## Mn3NSn (P-4m2)
DFT-PBE results
V/N: 12.2 Å³ per atom

## CdSnI4, sheet
SCAN results
remark: doubtful: it includes the strain energy of another functional's geometry
E_f: -0.72 eV atom⁻¹

## Hf2O12Si3Zr (P1)
DFT-PBEsol results
computed Eg^dir: 4.738 eV

## Al4Cu2Ni3Pt (P3m1), (10-10) plane strained biaxially by -0.5%
EAM (force field) results
strain energy per atom: 0.182 meV per atom
average in-plane stress (tensile positive): -0.392 GPa

## trigonal Se (P3221)
PBEsol+D3(BJ) results
polycrystalline shear modulus in the Voigt-Reuss-Hill approximation: 29.48 GPa
E_VRH: 72.13 GPa
stiffness matrix element C11: 61.22 GPa
stiffness matrix element C12: 14.87 GPa
stiffness matrix element C13: 40.39 GPa
stiffness matrix element C33: 126.4 GPa
observed: shear modulus = 6.46 GPa (gray), Young's modulus = 23.4 GPa (trigonal, isotropic value calculated from elastic data), C11 = 18.7 GPa (hexagonal, single crystal, 300 K), C12 = 6.6 GPa (at room temperature, on a single crystal), C13 = 20.2 GPa (at room temperature, on a single crystal), C33 = 76.1 GPa (trigonal, single crystal, 298 K)

## Cd4HgMg2Te8Zn (Imm2), (001) plane strained biaxially by -1%
CHGNet 0.3.0 (machine-learned potential) results
strain energy per atom: 0.210 meV per atom
average in-plane stress (tensile positive): -0.103 GPa

## Ge5Na (P-421m), under uniaxial strain of -2% in the [110] direction
MACE-MPA-0 (machine-learned potential) results
V/N: 21.6 Å³ per atom

## 1T-PtSe2 (P-3m1), +2.4% biaxial strain in the (0001) plane
r²SCAN+rVV10 results
remark: doubtful: it relaxed to a cell whose proportions differ from the given one's by over 8%
mean density of states in a window of roughly ±0.2 eV centred on EF: 0.184 states/eV per atom
strain energy per atom: 11.88 meV per atom
average in-plane stress (tensile positive): 3.812 GPa

## InSbS4 (Cmmm), at 2 GPa
DFT-PBEsol results
a: 8.251 Å
b lattice parameter: 8.613 Å
c-axis lattice parameter: 3.832 Å
calculated density: 4.449 g/cc
average nearest-neighbour interatomic distance: 2.513 Å
shortest S–X distance (X in the first shell): 2.503 Å

## BaHf2O6Sr (Fm-3m), (110) plane strained biaxially by -0.8%
DFT-PBEsol results
calculated density: 8.097 g/cc
average nearest-neighbour interatomic distance: 2.222 Å
shortest O–X distance (X in the first shell): 2.047 Å
largest O–ligand distance in the first coordination shell: 2.061 Å
out-of-plane strain ε⊥ for the (110) orientation: 0.554 %

## C5HfTa2W2 (Imm2)
DFT-PBEsol results
computed band gap: 0.00 eV

## IrRu (P-6m2)
SCAN results
mean Fermi speed: 5.679 10⁵ m/s

## BrGaS, 2D sheet
DFT-HSE06 results
valence band maximum below the vacuum level: 6.92 eV

## CrMoN2 (P63/mmc), +2.4% biaxial strain in the (0001) plane
CHGNet 0.3.0 (machine-learned potential) results
V/N: 9.3 Å³ per atom

## BrINi, 2D sheet
DFT-PBEsol results
largest single-site spin moment (m_max): 1.257 Bohr magnetons

## S5TaV (Pm), at a pressure of 10 GPa
DFT-PBEsol results
remark: doubtful
shortest S–X distance (X in the first shell): 2.166 Å